Q: What does GGA-PBE give for Li2GeTeO6 (space group R3, no. 146) (-1.5% biaxial strain in the (11-20) plane) (remark: doubtful)?
A: The hole mass (harmonic mean over directions) is 1.984 m_e and the energy relative to the unstrained cell is 4.969 meV/atom.

Q: What does GGA-PBEsol give for Ga2Al2SiO8 (space group Cm, no. 8) (+1.5% biaxial strain in the (001) plane, other dimensions held)?
A: The hole mass (harmonic mean over directions) is 3.450 m_e, the energy relative to the unstrained cell is 5.637 meV/atom and the mean in-plane stress, positive in tension is 6.292 GPa.

Task: estimate the GGA-PBEsol result for ordered Mg0.375Zn0.625O (space group Cm, no. 8) (-2.25% biaxial strain in the (100) plane).
Answer: longest distance from Zn to its first shell of neighbours 1.975 Å and strain normal to the (100) plane 2.329 %

Task: estimate the r²SCAN result for SbNbO4 (space group P2_1/c, no. 14) (started as P21/c).
Answer: volume 14.0 Å³/atom
In the lab, SbNbO4 (Pna21) shows a volume of 13.47 Å³/atom (diffraction).

Q: What does GGA-PBE give for InGa2BP4 (space group P3m1, no. 156) (P3m1 order with 30% unlike pairs)?
A: The density is 4.077 g/cm³, the mean distance to the nearest neighbour is 2.264 Å, the lattice constant a is 3.790 Å and the lattice constant c is 25.47 Å.

Task: estimate the LDA result for alpha-lead difluoride (space group Pnma, no. 62) (+3.6% biaxial strain in the (001) plane).
Answer: hole mass (harmonic mean over directions) 1.928 m_e

Task: estimate the PET-OMat-S (machine-learned potential) result for BaAl2 (space group Fd-3m, no. 227).
Answer: formation energy -0.20 eV/atom

Q: What does Stillinger-Weber (force field) give for ordered HgS0.5Se0.5 (space group Cc, no. 9)?
A: The transverse speed of sound in a polycrystal is 1.631 km/s and the elastic Debye temperature is 182.7 K.

Q: What does SevenNet-0 (machine-learned potential) give for BiAl3O6 (space group R3, no. 146)?
A: The shear modulus (Hill average) is 83.93 GPa, the Young's modulus (Hill average) is 214.2 GPa, the elastic constant C11 is 318.1 GPa, the elastic constant C12 is 129.6 GPa, the elastic constant C13 is 75.27 GPa and the elastic constant C33 is 257.6 GPa.

Task: estimate the PBE+D3(BJ) result for AlAsS2Se2 (space group P-4, no. 81).
Answer: volume 26.0 Å³/atom

Task: estimate the GGA-PBEsol result for ordered Mg0.25Hg0.5Zn0.25Te (space group Pmm2, no. 25).
Answer: elastic Debye temperature 160.7 K

Task: estimate the MACE-MPA-0 (machine-learned potential) result for MnFePd3Pt3 (space group P2/m).
Answer: formation energy -0.24 eV/atom

Task: estimate the PBE+D3(BJ) result for NbWS3Se (space group C2/m).
Answer: lattice constant a 24.94 Å, lattice constant b 3.259 Å, lattice constant c 5.648 Å, density 6.699 g/cm³, mean distance to the nearest neighbour 2.441 Å and β of the conventional cell 102.7 °

Q: What does GGA-PBEsol give for AgFeF4 (space group Cmmm, no. 65) (-1.5% uniaxial strain along [100])?
A: The lattice constant a is 7.196 Å, the lattice constant b is 7.420 Å, the lattice constant c is 3.150 Å, the density is 4.732 g/cm³, the mean distance to the nearest neighbour is 2.002 Å and the shortest distance from Fe to its first shell of neighbours is 1.882 Å.

Task: estimate the GGA-PBE result for Cu2OSe (space group P-6m2, no. 187).
Answer: density 6.965 g/cm³, mean distance to the nearest neighbour 2.304 Å, lattice constant a 3.219 Å, lattice constant c 5.899 Å and mean distance from the O site to its 6 nearest neighbours 2.228 Å

Q: What does HSE06@PBE give for alpha-AlF3 (space group R-3c) (+3% biaxial strain in the (0001) plane, other dimensions held)?
A: The computed smallest direct gap is 9.868 eV.
As measured, unstrained AlF3 (R-3c) has a band gap of 11.0 eV (approximate value).

Task: estimate the PBE+D3(BJ) result for MoSSe (space group P-6m2) (+3.6% shear strain between [1-100] and [11-20]).
Answer: mean distance to the nearest neighbour 2.451 Å, shortest distance from Mo to its first shell of neighbours 2.399 Å and longest distance from Mo to its first shell of neighbours 2.528 Å

Q: What does MACE-MPA-0 (machine-learned potential) give for Sn2Ge7C3 (space group P3m1, no. 156)?
A: The volume is 19.3 Å³/atom.

Q: What does PET-OMAD-S (machine-learned potential) give for ordered Ge0.3Si0.7 (space group Cm, no. 8) (+2.4% uniaxial strain along [100])?
A: The energy relative to the unstrained cell is 4.691 meV/atom and the uniaxial stress, positive in tension is 2.969 GPa.

Q: What does GGA-PBEsol give for Sn2NbZrO6 (space group P4/mmm)?
A: The density is 6.334 g/cm³, the mean distance to the nearest neighbour is 2.188 Å, the lattice constant a is 4.079 Å, the lattice constant c is 8.154 Å and the mean distance from the Sn site to its 12 nearest neighbours is 2.884 Å.

Q: What does r²SCAN give for CsCl-type RuSi (space group Pm-3m)?
A: The formation energy is -0.64 eV/atom.
In the lab, RuSi (phase not stated) shows a formation enthalpy of -67 kJ/mol (298 K).

Q: What does GGA-PBEsol give for ordered Cd0.5Zn0.5SnO3 (space group R3, no. 146) (-0.5% uniaxial strain along [11-20])?
A: The volume is 12.1 Å³/atom.

Q: What does LDA give for SiIn (space group F-43m, no. 216) (remark: doubtful)?
A: The formation energy is 0.48 eV/atom.

Q: What does r²SCAN give for PbSrSn2O6 (space group P-6m2, no. 187) (at 3 GPa)?
A: The lattice constant a is 5.606 Å, the lattice constant c is 5.397 Å, the density is 7.103 g/cm³, the mean distance to the nearest neighbour is 2.219 Å, the shortest distance from Sn to its first shell of neighbours is 2.071 Å and the longest distance from Sn to its first shell of neighbours is 2.076 Å.